Simulation summary

LAK gives sphalerite (zinc monosulfide) an atomic volume of 20.4 Å3/atom. As measured, ZnS (F-43m) has a volume of 19.84 Å³/atom (diffraction).